Computed values

Within r²SCAN, Cd4SSe2Te in No. 115 (at a pressure of 6 GPa) is found to have a softest optical mode frequency at q = 0 (negative if unstable) of 11.96 cm⁻¹.
Within MS0, Ba6Te2S3Se in No. 5 (remark: doubtful: it includes the strain energy of another functional's geometry) is found to have an E_f of -2.2 eV/atom.
Sc2RuCd2 in No. 139 was studied in BLYP (remark: doubtful: it relaxed to a cell whose proportions differ from the given one's by over 8%), where its near-Fermi-level density of states (DOS, window half-width ≈ 0.2 eV) equals 0.516 states/eV per atom.
Within PBEsol, Al3N2P in Imm2 (+1.6% biaxial strain in the (001) plane) is found to have a strain energy of 3.767 meV per atom and a mean biaxial stress (tension positive) of 2.701 GPa.
Within AK13, BePbZn2S4 in I-42m is found to have an electron band mass of 0.39 m0.
Within r²SCAN, AgHg2GaTe4 in No. 121 is found to have an E_f of -0.3 eV/atom.
Within HSE06, L12 HfPt3 in Pm-3m (-0.75% biaxial strain in the (001) plane) is found to have an average volume per atom of 16 Å^3/atom. When unstrained HfPt3 (P63/mmc) is measured, the volume is 15.83 Å³/atom (diffraction).
magnetite (ferroferric oxide) (-1.5% [001] uniaxial strain) was studied in r²SCAN, where its near-Fermi-level density of states (DOS, window half-width ≈ 0.4 eV) equals 0.473 states/eV per atom, its spin polarisation in the vicinity of the Fermi level equals -99.87 %, its largest on-site spin moment equals 3.956 μ_B, its strain energy equals 1.019 meV per atom and its uniaxial tensile stress (negative in compression) equals -1.976 GPa. Measurements on unstrained Fe3O4 (Fd-3m) find an ordered moment of 3.6 μB (single crystal, for Fe, 298 K, B (octahedral) site, possibly 1.2% Ti, room temperature uncertain).
Hf3ScTi4Sb4 in No. 107 was studied in PBEsol, where its softest optical mode frequency at q = 0 (negative if unstable) equals 64.51 cm⁻¹.
InGaS3 in No. 36 (-2% [100] uniaxial strain) was studied in rVV10 (remark: without LO-TO splitting), where its maximum zone-center phonon frequency (no LO-TO splitting) equals 361 cm⁻¹.
BaSrCa2S4 in No. 65 was studied in PET-OMAD-S+D3(BJ) (machine-learned potential), where its bulk modulus B equals 60 GPa.
Sr4N2HCl in No. 166 was studied in r2SCAN+D3(BJ)-ATM, where its static k value equals 15.